Computed values

## tetragonal MgPd6Au (P4/mmm, #123), +4.5% isotropic strain within the (110) plane
PET-OMAD-S (machine-learned potential) results
volume: 16 Å³ per atom

## cubic cadmium selenide (F-43m, #216), +1.5% equibiaxial strain in (111), other strain components zero
PBE+D3(BJ) results
strain energy: 4.377 meV atom⁻¹
mean biaxial stress (tension positive): 1.656 GPa

## HfZrTi2NbN5 (Imm2), +2% uniaxial strain along [010]
PET-OMAD-S (machine-learned potential) results
volume: 11 Å³ per atom

## Na3ScI6 (Fm-3m)
SevenNet-0 (machine-learned potential) results
enthalpy of formation: -1.2 eV/atom

## W2GeSiO8 (Cmmm)
MACE-MPA-0 (machine-learned potential) results
G_Hill: 81.33 GPa
E_VRH: 215.9 GPa
Poisson's ratio ν_H in the Hill approximation: 0.327
longitudinal sound speed in the polycrystalline material: 6.358 km/s
v_t (polycrystal): 3.222 km/s
θ_D^el: 490.5 K

## CsCl-type AuGd
SevenNet-0 (machine-learned potential) results
volume: 24 Å³ per atom
expt.: volume 23.19 Å³/atom (diffraction)

## hexagonal YNbAs2Cl2 (P-6m2, #187)
optB88-vdW results
enthalpy of formation: -0.7 eV/atom

## LuCd (Pm-3m), on the lattice of SmCd
PBEsol results
electronic DOS in a window of about ±0.2 eV centered on the Fermi energy: 0.800 states/eV per atom
mean magnitude of the group velocity on the Fermi surface: 5.170 10⁵ m/s

## fcc ruthenium
SevenNet-0 (machine-learned potential) results
G_Hill: 13.24 GPa
E_VRH: 39.08 GPa
single-crystal elastic constant C11: 294.7 GPa
single-crystal elastic constant C12: 262.1 GPa
single-crystal elastic constant C44: 11.50 GPa
Poisson's ratio ν_H in the Hill approximation: 0.476
expt.: Ru (P63/mmc): shear modulus 170 GPa (296 K); Ru (hcp, P63/mmc): Young's modulus 432 GPa, Poisson's ratio 0.251

## tetragonal HfTi3S8 (I-42m, #121)
PET-OMat-S (machine-learned potential) results
enthalpy of formation: -1.1 eV/atom

## orthorhombic Ti2CuAl (Cmmm, #65), under an applied pressure of 6 GPa
r²SCAN results
volume: 14 Å³ per atom

## cubic lanthanum aluminate
PW91 results
remark: doubtful
hole effective mass (harmonic mean over directions): 0.914 mₑ

## trigonal GeBi2In2S7 (P-3m1, #164)
LDA results
hole effective mass (harmonic mean over directions): 0.860 mₑ

## PbPtSe4, 2D sheet
r²SCAN results
theoretical lowest direct band-gap energy E_dir: 0.620 eV

## tetragonal copper dialuminide (I4/mmm, #139), -1.2% isotropic strain within the (001) plane
AM05 results
electronic DOS in a window of about ±0.2 eV centered on the Fermi energy: 0.345 states/eV per atom
mean magnitude of the group velocity on the Fermi surface: 11.36 10⁵ m/s

## SbBN2 (C2/m)
rVV10 results
cell parameter a: 16.05 Å
lattice parameter b: 2.855 Å
unit cell dimension c: 4.998 Å
crystal density: 4.729 g/cc
mean NN distance: 1.626 Å
lattice angle β of the conventional cell: 99.89 deg